Computed values

A sheet of WMoO6 (Pmn21) (1 layer) was studied in HSE06@PBE, where its theoretical lowest direct band-gap energy E_dir equals 3.704 eV.
An ultrathin sheet of monoclinic Mg2ClBr3 (P2/m) (number of layers: 1) was studied in HSE06@PBE, where its theoretical lowest direct band-gap energy E_dir equals 6.122 eV.
Measurements on TiO2 (anatase, I41/amd) find a smallest direct gap of 3.5 eV. orthorhombic TiO2 (Pnma) was studied in GGA-PBE, where its theoretical lowest direct band-gap energy E_dir equals 3.186 eV.
Within HSEsol, a tetragonal SnSi2Ge3(100) slab (I-4m2) (4.1 Å layer with hydrogen surface passivation) is found to have a theoretical lowest direct band-gap energy E_dir of 2.098 eV.
The (10-10) surface of CsCaBr3 (P63/mmc) (6.7 Å film) was studied in GGA-PBEsol, where its theoretical lowest direct band-gap energy E_dir equals 4.359 eV.
a rhombohedral CdMgSSe(11-20) slab (R3m) (film 6.2 angstroms in thickness) was studied in HSE06@PBE, where its theoretical lowest direct band-gap energy E_dir equals 3.051 eV.
Experiment gives bulk CdTeMoO6 (tetragonal, P-421m) a band gap of 3.59 eV. An ultrathin sheet of tetragonal CdTeMoO6 (P-421m) (number of layers: 1) was studied in HSE06@PBE, where its theoretical lowest direct band-gap energy E_dir equals 4.836 eV.
a monoclinic TaNbO5(010) slab (Cm) (film 9.6 angstroms in thickness) was studied in GGA-PBEsol, where its theoretical lowest direct band-gap energy E_dir equals 2.166 eV.
Experiment gives As2Se3 (phase not stated) a smallest direct gap of 2.0 eV (single crystal, 300 K, optical absorption). rhombohedral As2Se3 (R-3m) was studied in GGA-PBEsol (remark: doubtful: the gap is so narrow that the bands may be crossed or inverted), where its theoretical lowest direct band-gap energy E_dir equals 0.103 eV.
Within optB88-vdW, tetragonal LuScO2Br2 (P4mm) is found to have a theoretical lowest direct band-gap energy E_dir of 3.754 eV.
an orthorhombic Mg2ZnO3(010) slab (Immm) (film 4.3 angstroms in thickness) was studied in HSE, where its theoretical lowest direct band-gap energy E_dir equals 3.752 eV.
a tetragonal Ga2AlAs3(100) slab (I-4m2) (film 8.1 angstroms in thickness) was studied in HSEsol, where its theoretical lowest direct band-gap energy E_dir equals 2.035 eV.
Experimentally, bulk SiO2 (P42/mnm) has an optical gap of 8.75 eV (single crystal, 290 K, optical absorption threshold). Within WC, the (001) face of moganite (SiO2) (film 3.4 angstroms in thickness) is found to have a theoretical lowest direct band-gap energy E_dir of 4.988 eV.
Within r2SCAN+D3(BJ), monoclinic SnGeS2Se2 (P2/m) is found to have a theoretical lowest direct band-gap energy E_dir of 0.562 eV.
Within revPBE+D3(BJ), Bi4SeS5 (Pm) is found to have a theoretical lowest direct band-gap energy E_dir of 0.532 eV.
Within HSE, rhombohedral GeSb2S2Te2 (R3m) is found to have a theoretical lowest direct band-gap energy E_dir of 1.193 eV.
In the lab, bulk Sb2SeTe2 (alloy, R-3m) shows a band gap of 0.24 eV (300 K, infrared transmission). Within HSE03, an ultrathin sheet of rhombohedral Sb2SeTe2 (R3m) (number of layers: 1) is found to have a theoretical lowest direct band-gap energy E_dir of 1.083 eV.
Within GGA-PBEsol, rhombohedral InGaSe2 (R3m) is found to have a theoretical lowest direct band-gap energy E_dir of 0.249 eV.
rhombohedral LaAgO2 (R-3m) was studied in HSE06@PBE, where its theoretical lowest direct band-gap energy E_dir equals 4.427 eV.
Within HSE06@PBE, a rhombohedral BaSrF4(11-20) slab (R-3m) (film 6.5 angstroms in thickness) is found to have a theoretical lowest direct band-gap energy E_dir of 7.172 eV.
Within GLLB-SC, a sheet of PbSnO2 (P4/nmm) (1 layer) is found to have a theoretical lowest direct band-gap energy E_dir of 4.990 eV.
In experiments on TiS3 (P21/m), the band gap is 1.3 eV. monoclinic TiS3 (P21/m) was studied in HSE, where its theoretical lowest direct band-gap energy E_dir equals 1.145 eV.
Measurements on BN (hexagonal (layered), P63/mmc) find a smallest direct gap of 6.42 eV (film, 300 K, photocurrent excitation spectroscopy). Within vdW-DF2, an ultrathin sheet of rhombohedral BN (N = 2 layers) is found to have a theoretical lowest direct band-gap energy E_dir of 4.582 eV.
a trigonal TiSiC2(11-20) slab (P3m1) (film 4.9 angstroms in thickness) was studied in HSE03, where its theoretical lowest direct band-gap energy E_dir equals 1.031 eV.
a tetragonal Cs2PdI6(100) slab (I4/mmm) (film 9.2 angstroms in thickness) was studied in r²SCAN, where its theoretical lowest direct band-gap energy E_dir equals 1.065 eV.
In the lab, GeSe (Pnma) shows a smallest direct gap of 1.52 eV (nanostructure, 4 layers, diffuse reflectance). An ultrathin sheet of rhombohedral GeSe (N = 2 layers) was studied in HSE06@PBE, where its theoretical lowest direct band-gap energy E_dir equals 2.083 eV.
The (11-20) surface of α-GeTe (R3m) (4.2 Å film) was studied in GGA-PBEsol, where its theoretical lowest direct band-gap energy E_dir equals 0.757 eV.
In the lab, Al0.8Ga0.2Sb (alloy, F-43m) shows a band gap of 1.49 eV (300 K, cast ingot, p-type 8.6e17 to 2.8e18 cm-3, optical). an orthorhombic GaAl4Sb5(100) slab (Imm2) (film 4.3 angstroms in thickness) was studied in PBE+D3(BJ), where its theoretical lowest direct band-gap energy E_dir equals 1.514 eV.
Within HSE06@PBE, the (010) surface of ZnWO4 (P2/c) (5.8 Å film) is found to have a theoretical lowest direct band-gap energy E_dir of 5.267 eV.
The (10-10) surface of hexagonal LiZnSb (P63mc) (7.7 Å film) was studied in GGA-PBE, where its theoretical lowest direct band-gap energy E_dir equals 0.541 eV.
Measurements on bulk SnSe (orthorhombic layered Pmcn, Pnma) find a smallest direct gap of 1.05 eV (300 K, polarised white-light reflection/transmission). Within rev-vdW-DF2, an ultrathin sheet of α-SnSe (Pnma) (N = 3 layers) is found to have a theoretical lowest direct band-gap energy E_dir of 0.943 eV.
In experiments on bulk HfSe2 (1T, P-3m1), the smallest direct gap is 2.02 eV (reflectivity). Within LDA, an ultrathin sheet of 1T-HfSe2 (number of layers: 1) is found to have a theoretical lowest direct band-gap energy E_dir of 1.410 eV.